DFT results

- Mg₃ZnO₄ [#123]: DFT-PBEsol cell volume per atom 9 Å^3/atom
- Zr₃Ti₆CN₂ [#12]: DFT-r2SCAN avg. distance from N to its 4 NNs 2.055 Å, avg. distance from C to its 4 NNs 2.077 Å
- AgMnAlTe3 [P1]: SevenNet-l3i5 (machine-learned potential) bulk elastic modulus 41 GPa
- In₂O₃ [#12], -3% [100] uniaxial strain: PBE0 cell volume per atom 12 Å^3/atom; vs measured: unstrained In2O3 (R-3c): volume 12.61 Å³/atom (diffraction)